DFT results

At the DFT-HSE06 level, Pt substituting for Pd in Y2PdAu3Al4 [P-4m2] (1 in 4) shows a density of states within about 0.4 eV of the Fermi level of 0.385 states/eV per atom.

According to DFT-HSE06, zinc substituting for germanium in A15 triniobium germanide [Pm3̄n] (1 in 8) (remark: doubtful: the cell isn't fully relaxed) has a density of states within about 0.4 eV of the Fermi level of 0.906 states/eV per atom.

At the rMS-RPBEl level, zinc substituting for silicon in hafnium silicide Hf₃Si₂ [P4/mbm] (1 in 12) shows a density of states within about 0.4 eV of the Fermi level of 0.680 states/eV per atom.

According to optB88-vdW, the Y-Ru-Rh compound Y₆RuRh₅ [Cmmm] has a density of states within about 0.4 eV of the Fermi level of 0.435 states/eV per atom.

In experiments on Co2FeSi (L2_1 full Heusler, Fm-3m), the ordered moment is 2.6 μB (for Fe, 300 K, XMCD at L2). According to DFT (LDA), the cobalt iron silicide Co₂FeSi [Pm3̄m] has a density of states within about 0.4 eV of the Fermi level of 0.994 states/eV per atom, a spin polarisation near the Fermi level of -58.14 % and a largest spin moment on one atom of 2.697 μB.

According to BLYP, LaIrCu [C2/m] has a density of states within about 0.4 eV of the Fermi level of 0.546 states/eV per atom.

According to BLYP, Hf₂Si (dihafnium silicide) [I4/mcm] has a density of states within about 0.4 eV of the Fermi level of 0.479 states/eV per atom.

According to DFT-HSE06, a neutral Ta vacancy in TaFeAs [Pnma] (24-atom cell) has a density of states within about 0.4 eV of the Fermi level of 0.391 states/eV per atom.